| Formula | Symmetry | System | Functional | Remark | Result | observed |
|---|---|---|---|---|---|---|
| KClF₂ | R3̄m | - | r²SCAN | - | lowest optical phonon at the zone centre (negative if imaginary) 90.80 cm⁻¹; mean electronic relative permittivity 2.038; long-wavelength refractive index (mean over directions) 1.427; birefringence (extraordinary less ordinary index) 0.268 | - |
| Pb2ZnS3 | C2/m | - | GGA-PBEsol | - | bulk modulus 48 GPa | - |
| CdZnGe2Bi4 | I-4 | -3% biaxial strain in the (001) plane | MACE-MPA-0 (machine-learned potential) | - | lowest optical phonon at the zone centre (negative if imaginary) 17.15 cm⁻¹ | - |
| BaCF | C2/m | - | HSE06 | - | calculated band gap 4.60 eV | - |
| PdCu₄In | Cmmm | - | PET-OMat-S (machine-learned potential) | - | volume 14.1 Å³ per atom | - |
| rutile-type IrO₂ | - | - | GAM | - | volume 11.0 Å³ per atom | volume = 10.68 Å³/atom (diffraction) |
| Cr₆PdPtN₂ | Fm3̄m | under +2.25% shear between [001] and [110] | r²SCAN | - | mean distance to the nearest neighbour 2.057 Å; shortest distance from Pt to its first shell of neighbours 2.670 Å; longest distance from Pt to its first shell of neighbours 2.713 Å | - |
| Pt₃In₄ | Cmmm | - | r²SCAN | - | resistivity at 300 K 14.7 μΩ cm | - |
| Ag₂O₃ | Fdd2 | (100) in-plane biaxial strain of -2% | GGA-PBEsol | without LO-TO splitting | highest zone-center phonon frequency 595 cm⁻¹ | - |
| Sr2Cr3As2O2 | I-4m2 | -2% biaxial strain in the (001) plane | PBEsol+DMFT | - | largest lasting moment of a d shell in the paramagnet 3.678 μB; largest instantaneous moment of a d shell 3.779 μB | - |
| Ga₂GeSe | I4̄2d | - | GGA-PBEsol | without LO-TO splitting | highest zone-center phonon frequency 289 cm⁻¹ | - |
| Bi2Se2IBr | Pm | +0.8% uniaxial strain along [001] | LDA | - | calculated band gap 1.00 eV | - |